Simulation summary

- epsilon carbide (Fe3C), biaxial ε∥ = -1.5%, (0001) plane: DFT (PBEsol) mean atomic volume 10 Å³/atom [experiment: unstrained Fe3C (Pnma): volume 9.67 Å³/atom (120 K, diffraction)]